Calculated properties

With PET-OMAD-S (machine-learned potential), we obtain for MoSb (P-6m2) a second-order elastic constant C44 of 141.9 GPa, a ν (Hill average) of 0.288, a polycrystalline longitudinal sound velocity of 5.112 km s⁻¹, a polycrystalline transverse sound velocity of 2.791 km s⁻¹ and a Debye temperature from elastic wave velocities of 346.7 K. Measurements on BaAgBi (P63/mmc) find a Debye temperature of 173 K (single crystal, calorimetric, low-temperature Cp/T fit with T^3 and T^5 terms). Calculations on BaAgBi (P63/mmc) with PBEsol yield a second-order elastic constant C44 of 23.31 GPa, a ν (Hill average) of 0.244, a polycrystalline longitudinal sound velocity of 3.026 km s⁻¹, a polycrystalline transverse sound velocity of 1.760 km s⁻¹ and a Debye temperature from elastic wave velocities of 183.3 K. When Tc (A3, P63/mmc) is measured, the Debye temperature is 411 K. When Tc (hcp, P63/mmc) is measured, the Poisson's ratio is 0.316 (polycrystal, 78 K), the longitudinal speed of sound is 6220 m/s, or 6.22 km/s (polycrystal, 298 K) and the transverse speed of sound is 3270 m/s (polycrystal, 298 K). With LDA, we obtain for Tc (Fm-3m) a second-order elastic constant C44 of 183.7 GPa, a ν (Hill average) of 0.306, a polycrystalline longitudinal sound velocity of 6.802 km s⁻¹, a polycrystalline transverse sound velocity of 3.599 km s⁻¹ and a Debye temperature from elastic wave velocities of 498.7 K. In experiments on V (Im-3m), the C44 is 43.2 GPa (bcc, 298 K), the plasma energy is 4.92 eV (from infrared Drude fit, optical), the Poisson's ratio is 0.365 (isotropic mean value), the longitudinal speed of sound is 6.02 km/s (isotropic average of ultrasonic elastic constants of Katahara et al.) and the transverse speed of sound is 2.78 km/s (polycrystal, 295 K, ultrasonic interferometry). Calculations on V (Im3̄m) with PBEsol yield a second-order elastic constant C44 of 22.69 GPa, an orientationally averaged unscreened plasma frequency of 8.443 eV, a directionally averaged resistivity–mean free path product of 3.365 10⁻¹⁶ Ω m², a ν (Hill average) of 0.412, a polycrystalline longitudinal sound velocity of 6.151 km s⁻¹ and a polycrystalline transverse sound velocity of 2.378 km s⁻¹.